Task: estimate the rigid-ion Morse (force field) result for MnTiO3 [R3c] (-2.25% biaxial strain in the (0001) plane).
Answer: volume 10.5 Å³/atom
Experimentally, unstrained MnTiO3 (R-3) has a volume of 10.89 Å³/atom (diffraction).